Simulation summary

ZrNH (F-43m) by r2SCAN meta-GGA → volume 10 Å³/atom
Pb₃S (P4/nmm), NM calculation by r2SCAN+rVV10 → volume 29 Å³/atom
InSbO3 (R3m) by r2SCAN+rVV10 → volume 16 Å³/atom
Li₂CoFeAlS₅ (P1) by r2SCAN meta-GGA → volume 19 Å³/atom
IrIn₂ (Fm-3m) by r2SCAN meta-GGA → volume 21 Å³/atom
Y₂MnNi₂ (Cmce) by r2SCAN meta-GGA → volume 19 Å³/atom
ScTi₃O₆ (C2) by r2SCAN+U → volume 12 Å³/atom
CrNi2Ir (P4/mmm) by r2SCAN meta-GGA → volume 12 Å³/atom
CaBe4SiP2 (R-3m) by r2SCAN meta-GGA → volume 15 Å³/atom
indium monotelluride (InTe) (P6₃/mmc) by r2SCAN+rVV10 → volume 36 Å³/atom; vs experimental value: InTe (Fm-3m): volume = 29.22 Å³/atom (diffraction)
WSb₂F (P-3) by r2SCAN+rVV10 → volume 22 Å³/atom
Y2Zn2Se5 (Cm) by r2SCAN+rVV10 → volume 26 Å³/atom
Na₂CaMoO₄ (Pmn2₁) by r2SCAN meta-GGA → volume 14 Å³/atom
CuGe₃ (Cmce) by r2SCAN meta-GGA → volume 17 Å³/atom
CoPO4 (Pnma) by r2SCAN+U → volume 11 Å³/atom
Zn2InAsN4 (Pmn21) by r2SCAN meta-GGA → volume 12 Å³/atom
LiZnBeAlO₄ (I-4) by r2SCAN+rVV10 → volume 9 Å³/atom
FeCo₃ (P-6m2) by OFR2 → volume 11 Å³/atom
Sc₃Ru₄Zn₅ (P-3m1) by r2SCAN meta-GGA → volume 15 Å³/atom
RhAu₃Sb₂ (P1) by r2SCAN+rVV10 → volume 20 Å³/atom
Sr₂ScO₃ (P4/nmm) by r2SCAN meta-GGA → volume 18 Å³/atom
Pr₂Co₂Al (C2/c) by r2SCAN meta-GGA → volume 21 Å³/atom; vs experimental value: volume = 20.27 Å³/atom (diffraction)
SnCF₈ (P-42m) by r2SCAN+rVV10 → volume 16 Å³/atom
YAg₃ (P4/mmm), NM calculation by r2SCAN meta-GGA → volume 20 Å³/atom
CoHfSnO₆ (P-31c) by r2SCAN+U+rVV10 → volume 11 Å³/atom
Hf₃S₅ (P-1) by r2SCAN+rVV10 → volume 21 Å³/atom
CrSn₃P₄ (P-1) by r2SCAN+rVV10 → volume 21 Å³/atom
SnSb₂Te₄ (R-3m) by r2SCAN+rVV10 → volume 33 Å³/atom; vs experimental value: volume = 31.94 Å³/atom (diffraction)
V₂ZnSi₃ (C2) by r2SCAN meta-GGA → volume 13 Å³/atom
SrLa2Al2TiO9 (I4/mmm) by HSE06 hybrid DFT → volume 11 Å³/atom
ScIrSbTe5 (P4/nmm) by r2SCAN+rVV10 → volume 28 Å³/atom
Mn₃N (P-4m2) by r2SCAN meta-GGA → volume 15 Å³/atom